DFT results

[PBEsol] GaTiO3 (R3c): volume = 10.2 Å³ per atom
[LDA] Cu7AgO4 (C2/m), point defect Ag_{Cu}× (site 4 of 4), 36 atoms per supercell, pure elements as reference (remark: doubtful: it includes the strain energy of another functional's geometry): formation energy = 0.43 eV
[PBEsol] NiPdGe2 (100) surface (Pmn2_1), d_slab = 5.2 Å: surface energy = 1.40 J/m²
[PBEsol] GeSi3 (P-4m2), point defect Va_{Si}× (next to 4 Si), 64-atom simulation cell, Si-rich chemical potentials: formation energy = 3.46 eV
[rev-vdW-DF2] Sn2SSe3 (P2_1/m), nanosheet, 2L: electron affinity = 5.50 eV
[PBE] CsNaAu2 (P4/mmm), (110) surface, 11.1 Å film: mean distance to the nearest neighbour = 3.170 Å, distance between the film's outermost nuclei = 9.211 Å, shortest distance between two atoms = 2.940 Å
[LDA] Al4CuPt (100) surface (I422), d_slab = 9.1 Å: surface energy = 1.57 J/m²
[PBE+D3(BJ)] beta-MoTe2: lattice constant a = 6.333 Å, lattice constant b = 3.460 Å, lattice constant c = 13.20 Å, density = 8.085 g/cm³, mean distance to the nearest neighbour = 2.722 Å, β of the conventional cell = 94.20 ° [experiment: a = 6.32, b = 3.469, c = 13.86 Å (1T' monoclinic, single crystal, 300 K, single-crystal X-ray diffraction, on the paper's own axes), density 7.67 g/cm³ (β, monoclinic)]
[PW91] half-Heusler MnNiSb (F-43m), point defect Cu_{Ni}, with 12.5% copper: density of states within about 0.4 eV of the Fermi level = 0.272 states/eV per atom, net spin moment of the cell = 33 μB, largest spin moment on one atom = 3.964 μB
[r2SCAN+rVV10] Ni3Pd3Rb4S8 (C2), point defect Cr_{Ni} (site 3 of 3), on 1 of 6 sublattice sites (remark: doubtful: it includes the strain energy of another functional's geometry): substitution energy = -0.48 eV
[LDA] 2H-VS2: net magnetic moment = 0.00 μB per atom
[PBEsol] Au (111) surface, d_slab = 4.7 Å: surface energy = 1.00 J/m² [experiment: Au (fcc, Fm-3m): mean surface energy 1.4 J/m²]
[PBE] beta-Si3N4, point defect C_{N} (site 2 of 2), on 1 of 16 sublattice sites: substitution energy = 3.42 eV
[PBEsol] B4N2AsP (Pm): density = 4.004 g/cm³, mean distance to the nearest neighbour = 1.695 Å, mean distance from P to its 4 nearest neighbours = 1.893 Å, mean distance from As to its 4 nearest neighbours = 1.950 Å
[PBE] AlGa3O6 (Cm), point defect Va_{Al}×, 40-atom host supercell: net spin moment of the cell = 3 μB, largest spin moment on one atom = 0.480 μB
[PBE] MgS, (001) film, about 10 Å thick: lattice constant a = 3.694 Å, mean distance to the nearest neighbour = 2.564 Å, height between the outermost atoms = 8.001 Å
[SevenNet-l3i5 (machine-learned potential)] Ti4CN3 (Cmmm), neutral Ti vacancy (next to 1 C and 5 N), 32-atom cell, from the pure elements: formation energy = 4.50 eV
[PBE] gaspéite (NiCO3) (remark: not the ground state): formation energy = -1.13 eV per atom [experiment: formation enthalpy -664 kJ/mol, or -1.376 eV/atom (298 K)]
[PBEsol] CoAu3 (Pm-3m) (remark: not the ground state; doubtful): density of states within about 0.4 eV of the Fermi level = 1.293 states/eV per atom, spin polarisation near the Fermi level = -75.38 %
[PBEsol] WTaGe2Si2 (Amm2): density of states within about 0.2 eV of the Fermi level = 0.258 states/eV per atom
[PET-MAD-S 1.6 (machine-learned potential)] TiN: volume = 9.5 Å³ per atom [experiment: volume 9.51 Å³/atom (diffraction)]
[vdW-DF] sodalite-type Al6Ca4O13, point defect N_{O} (4-fold site), on 1 of 26 sublattice sites (remark: doubtful): net spin moment of the cell = 1 μB
[PBE+D3(BJ)] In3AlGa2P4As2 (Cm): hole mass (harmonic mean over directions) = 0.141 m_e
[PBE] SiGe5N8 (Pm), neutral N vacancy (site 4 of 8), 28-atom cell, from the pure elements: formation energy = 2.34 eV
[PBEsol] AgBiMo2O8 (I-4), W substituting for Mo (site 1 of 2), 1 in 4: computed widest gap near the Fermi level = 2.022 eV, computed gap between filled and empty levels = 2.022 eV
[PBE] Al4As3Sb (Pmm2), point defect Te_{Sb}, on 1 of 4 sublattice sites: substitution energy = 0.50 eV
[MACE-MPA-0 (machine-learned potential)] HfZr3O8 (I-42m), neutral O vacancy (next to 2 Zr), 24-atom cell, from the pure elements: formation energy = 5.75 eV
[PBE] TaPbSe2 (P-6m2): density of states within about 0.2 eV of the Fermi level = 0.407 states/eV per atom, mean Fermi velocity = 5.256 10⁵ m/s
[r2SCAN] Ti4HfN5 (001) surface (I4/m), d_slab = 8.7 Å: density of states within about 0.2 eV of the Fermi level = 0.442 states/eV per atom
[rev-vdW-DF2] Heusler AlRu2Ti (Fm-3m), point defect Va_{Ru}×, 32 atoms per supercell, pure elements as reference (remark: doubtful: it includes the strain energy of another functional's geometry): formation energy = 2.33 eV
[PBE] Pb3STe2 (10-10) surface (P-3m1), d_slab = 3.9 Å (remark: doubtful: the gap is so narrow that the bands may be crossed or inverted): computed smallest direct gap = 0.240 eV
[HSE06] TiHfO4 (P2_1), point defect Va_{O}× (site 3 of 4), 24-atom host supercell: computed widest gap near the Fermi level = 3.246 eV, computed gap between filled and empty levels = 0.592 eV [experiment: TiHfO4 (orthorhombic, Pbcn): optical gap 3.42 eV (film, as deposited, indirect allowed transition, XPS Hf:Ti 0.48:0.52, optical absorption)]